Calculated properties

DFT (PBEsol) run on Ta2NbN3 (#174) finished: mean atomic volume = 11.2 A^3/atom
DFT (PBE) run on monoclinic In2Ge2O7 finished: mean atomic volume = 13.5 A^3/atom; vs lab value: volume = 12.54 Å³/atom (diffraction)